Simulation summary

PET-OMAD-S+D3(BJ) (machine-learned potential) predicts that KRb3Cd2Cl4Br4 (space group Amm2) has a volume of 30.6 Å³/atom.
r²SCAN predicts that InGaS2 (space group C2/c, #15) has a volume of 24.9 Å³/atom.
SevenNet-0 (machine-learned potential) gives SrAu2Sn2 (space group P-1, #2) a volume of 26.4 Å³/atom.
EAM (force field) predicts that Ni2Cu (space group C2/c, #15) has a volume of 11.4 Å³/atom.
r²SCAN+D4 predicts that Ag2AsSe3 (space group Imm2, #44) has a volume of 25.4 Å³/atom.
PET-OMat-S (machine-learned potential) gives Ti4V2Co5Ir (space group Cm) a volume of 13.3 Å³/atom.
vdW-DF-cx gives RbClF (space group I4/mmm, #139) a volume of 24.6 Å³/atom.
r²SCAN+D3(BJ)-ATM predicts that Mg4Zn4SeTe7 (space group Pmm2, #25) has a volume of 29.8 Å³/atom.
SG4 gives BeZn3SeTe3 (space group Cm) a volume of 24.9 Å³/atom.
r²SCAN predicts that In4GaP3Sb2 (space group Imm2, #44) has a volume of 28.1 Å³/atom.
r²SCAN+D3(BJ) gives ZrPtSe2Te2 (space group Cm, #8) a volume of 26.0 Å³/atom.
In experiments on Ag2BiO3 (Pc), the volume is 14.99 Å³/atom (diffraction). HSE gives Ag2BiO3 (space group Pc, #7) a volume of 15.3 Å³/atom.
r²SCAN gives RbLi2Br3 (space group Immm, #71) a volume of 27.6 Å³/atom.
PET-OMat-S+D3(BJ) (machine-learned potential) predicts that BaPtS6 (space group P-1, #2) has a volume of 29.0 Å³/atom.
r²SCAN gives Zr8Zn2CdInC4 (space group Imm2, #44) a volume of 17.8 Å³/atom.
r²SCAN gives Sc2In2AlGa2N7 (space group Cm, #8) a volume of 10.9 Å³/atom.